DFT results

| Compound | Symmetry | Case | Functional | Remark | Result | experimental value |
|---|---|---|---|---|---|---|
| MgZnO2 | P3m1 | O-site P (P_O) (next to 3 Mg and 1 Zn), 1 in every 18 substituted | r2SCAN | - | lattice constant a 3.294 Å; unit-cell edge length c 5.234 Å; mean dopant–neighbour distance over the 4 closest atoms 2.346 Å; ΔV_atom/V_atom 4.151 % | - |
| HfSnO4 | P-421m | Ge substituting for Hf, 1 in 4 | PBEsol | doubtful | substitution energy 5.56 eV | - |
| Pb3C2Ge | P3m1 | - | PBEsol+D3(BJ) | - | theoretical electronic band gap 0.00 eV | - |
| wurtzite MgTe | P63mc | neutral Cu interstitial, under -0.75% of biaxial strain in the (0001) plane, 36-atom cell | B3LYP | - | max. atomic spin moment m_s 0.155 μB | - |
| InGaTe2 | R-3m | (11-20)-oriented surface, 8.4-Å-thick slab | SCAN | doubtful: it includes the strain energy of another functional's geometry | surface energy per unit area 0.20 J/m² | - |
| orthorhombic BaCl2 | - | - | HSE06@PBE | - | theoretical electronic band gap 6.44 eV | - |
| SrCaTi2O6 | I-42m | - | PBEsol | - | mean atomic volume 11.5 Å^3/atom | - |
| Ru5Rh2 | C2/m | (100) surface, 8.8 Å film | PBEsol | - | surface energy per unit area 3.09 J/m² | - |
| ZrO2 | Pca21 | (100) surface, 8.0 Å film | PBE | - | ionization potential 7.12 eV | - |
| Al3P2As | Pmn21 | (100)-oriented surface, 3.9-Å-thick slab | RPBE | - | ionization potential 5.85 eV | - |
| BiSb3Se3Te3 | Cm | - | HSE06 | - | theoretical electronic band gap 0.36 eV | - |
| MoTe4Br | P-1 | atomically thin sheet, layer count 1 | LDA | - | EA 4.14 eV | - |
| Bi3SbTe6 | Cm | atomically thin sheet, 2L | PBE+D3(BJ) | - | average nearest-neighbour interatomic distance 3.062 Å; thickness between the outermost atoms 17.68 Å; mean interlayer spacing ⟨d⟩ 10.14 Å | - |
| AgInS2 | Fdd2 | neutral S-site vacancy (V_S), biaxially strained by -1% in the (110) plane, supercell of 32 atoms, pure-element chemical potentials | PBEsol | - | formation energy E_f 1.91 eV | - |
| Rb2CrF6 | Fm-3m | - | MACE-MPA-0 (machine-learned potential) | - | mean atomic volume 20.6 Å^3/atom | volume = 17.20 Å³/atom (diffraction) |
| HfZrSiGe | Pmn21 | (100)-oriented surface, 3.8-Å-thick slab | PBEsol | - | electron work function 4.06 eV | - |